tetragonal Sc₂O (I4₁/amd, No. 141) was studied in r²SCAN+rVV10, where its crystal density equals 3.81 g cm⁻³, its formation energy with respect to competing phases equals -14 meV atom⁻¹, its cohesive energy (E_coh) equals 5.95 eV atom⁻¹ and its DOS at E_F equals 0.51 per eV per atom. Within DFT (r2SCAN), orthorhombic Sr₂Cu₃O₅ (Cmmm, No. 65) is found to have a volume per atom of 13.2 A^3/atom. Within DFT (r2SCAN), rhombohedral Ir₂Ge₃ (R-3c, No. 167) is found to have a √⟨v_F²⟩ of 3.33 10⁵ m/s, a ħω_p,a of 3.64 eV, a b-axis plasma frequency of 3.64 eV and a c-axis plasma frequency of 2.66 eV. Within DFT (r2SCAN), hexagonal NaPt₂Se₃ (P6₃mc, No. 186) is found to have a volume per atom of 22.9 A^3/atom. Ni3Sn-type Ti₃In was studied in r²SCAN, from the Fermi surface, where its mean intraband plasma frequency equals 2.25 eV. Within r²SCAN, from the Fermi surface, tetragonal YPt₂Zn₄ (I4/mmm, No. 139) is found to have a mean intraband plasma frequency of 4.83 eV. orthorhombic Ba₃ZnIn (Pmc2₁, No. 26) was studied in DFT (r2SCAN), where its calculated band gap E_g equals 0.00 eV. tetragonal YCu₂Si₂ (I4/mmm, No. 139) was studied in r²SCAN+rVV10, where its shear modulus G equals 82 GPa and its E-modulus equals 203 GPa. monoclinic Ag₂Ga₂Te₃S (C2, No. 5) was studied in phonons at Γ and the response to a field (r²SCAN+rVV10), where its total (electronic + ionic) dielectric constant passed to AMSET equals 11.6 and its ħω_po equals 22 meV. Within r²SCAN+rVV10, with independent particles, Pm2AgHg (Fm-3m) is found to have a film extinction coefficient at 365 nm of 2.14 and an index of refraction of the film at 365 nm of 2.40. tetragonal CuMgInTe₃ (I-42d, No. 122) was studied in DFT (r2SCAN), where its volume per atom equals 31.5 A^3/atom. Within r²SCAN+U, monoclinic Mg₄Co₃Al₂Sn₃O₁₆ (Cm, No. 8) is found to have a shear modulus G of 54 GPa and an E-modulus of 142 GPa. orthorhombic CaPtO₃ (Cmcm, No. 63) was studied in r²SCAN+rVV10, where its crystal density equals 8.32 g cm⁻³, its formation energy with respect to competing phases equals -36 meV atom⁻¹ and its cohesive energy (E_coh) equals 5.23 eV atom⁻¹. orthorhombic Hf₇B₆CN₂ (Cmmm, No. 65) was studied in DFT (r2SCAN), where its crystal density equals 12.32 g cm⁻³, its formation energy with respect to competing phases equals 47 meV atom⁻¹, its cohesive energy (E_coh) equals 7.38 eV atom⁻¹ and its DOS at E_F equals 0.26 per eV per atom. rhombohedral SnAsTe₃ (R3m, No. 160) was studied in linear response in PBEsol (remark: relaxed again to a c axis 7% shorter than its try's), where its electron-phonon coupling constant equals 0.70. Within G0W0 from r²SCAN, cubic Pd₂AgBi (Fm-3m, No. 225) is found to have an excited-electron lifetime at 2 eV from one-shot GW of 11.2 fs, an electron λ_inel (2 eV, G₀W₀) of 6.2 nm, an electron λ_inel (5 eV, G₀W₀) of 2.6 nm, a G0W0 hole lifetime at 2 eV of 8.9 fs and an inelastic scattering length of holes at 2 eV in the G0W0 approximation of 1.8 nm. monoclinic CaSc₂Te₄ (C2/m, No. 12) was studied in DFT (r2SCAN), where its volume per atom equals 32.2 A^3/atom. Within hybrid DFT (HSE06), K2MnBr5 (I4mm) is found to have a calculated band gap E_g of 1.25 eV. Within r²SCAN with independent particles and HSE06's gap, where absorption reaches 1 per μm, tetragonal BeGeP₂ (I-42d, No. 122) (remark: by direct transitions alone, 1.27 eV above the indirect gap) is found to have an E(α = 1 μm⁻¹) of 2.87 eV. In the lab, Cu2FeGeS4 (I-42m) shows an ordered moment of 3.5 μB (for Fe, give or take 0.3, at 4.2 K, by neutron diffraction, on a powder). Within DFT (r2SCAN), Cu2FeGeS4 (I-42m) is found to have a largest site-resolved magnetic moment of 3.21 μ_B, a saturation magnetic polarisation J_s of 0.00 T and an E(lowest non-FM order) − E(FM) of -14 meV per magnetic atom. Tl2P2S6 (Immm) was studied in r²SCAN+rVV10, where its crystal density equals 4.54 g cm⁻³, its formation energy with respect to competing phases equals -44 meV atom⁻¹ and its cohesive energy (E_coh) equals 3.44 eV atom⁻¹. Within QSGW, SiS (Cmc21) is found to have an E_g^dir (QSGW) of 1.85 eV. Within PBEsol+DMFT at 600 K with no U on the anions, Bi2FeGaO6 (P1) is found to have a photon energy at which an insulator's DMFT absorption coefficient reaches 5 μm⁻¹ of 3.0 eV, an optical absorption coefficient α at λ = 633 nm (DMFT) of 0.1 per μm, a reflectivity at 633 nm (DMFT) of 19 %, an E_g (paramagnetic, DMFT optics) of 1.3 eV and a solar-weighted absorptance of the 200-nm-thick insulator film from dynamical mean-field theory of 11 %. cubic HfCu₄Cd (F-43m, No. 216) was studied in DFT (r2SCAN), where its volume per atom equals 14.1 A^3/atom.